DFT results

Experimentally, the (110) surface of InP (F-43m) has an electron affinity of 4.4 eV ((110) face, derived from the photoelectric threshold).
Q: What does PBEsol give for ZB InP(110) (film thickness 8.4 Å)?
A: The electron affinity χ is 3.98 eV.

Q: What does LDA give for Y3Au2(100) (space group P4/mbm) (film thickness 12.1 Å)?
A: The electronic DOS in a window of about ±0.2 eV centered on the Fermi energy is 1.153 states/eV per atom.